Computed values

Crystal	Symmetry	Case	Theory	Remark	Result	experimental value
cubic KI	Fm-3m	3 GPa	r²SCAN	-	atomic volume 38.0 Å^3/atom	KI (Fm-3m) at ambient pressure: volume 44.09 Å³/atom (diffraction)
half-Heusler RuNbSb	-	-	LDA+SOC	-	atomic volume 18.8 Å^3/atom	-
rhombohedral TiYO3	R-3c	-	LAK	doubtful: it includes the strain energy of another functional's geometry	formation enthalpy -3.49 eV/atom	-
orthorhombic AlRhCo	Pmmm	-	GGA-PBEsol	-	ρ_calc 6.739 g/cc; mean nearest-neighbour (NN) spacing 2.473 Å; cell parameter a 2.754 Å; unit-cell edge length b 4.107 Å; lattice parameter c 4.113 Å; mean bond length between the Co site and its 10 nearest neighbours 2.703 Å	-
Cu2CaSnSe4	I-42m	-	HSE	-	theoretical lowest direct band-gap energy E_dir 1.401 eV	-
monoclinic NbTa3Hf2C6	Pm	-	MACE-MPA-0 (machine-learned potential)	without LO-TO splitting	highest-frequency Γ mode without LO–TO splitting 662 cm-1	-
rhombohedral TiCd2GeO6	R3	cell parameters taken from Mg2TiGeO6	mBJ	-	theoretical bandgap 4.14 eV	-
2H-SiGe	-	uniaxial strain ∥ [11-20]: +1.2%	GGA-PBEsol	-	mean transverse normal strain -0.226 %	-